an estimate of Ce³⁺'s light (r²SCAN+U ΔSCF and a learned potential's force constants, scaled to measurement) gives CaCuSF in P4/nmm an estimated Eem (Ce³⁺, 5d→4f) of 2.67 eV.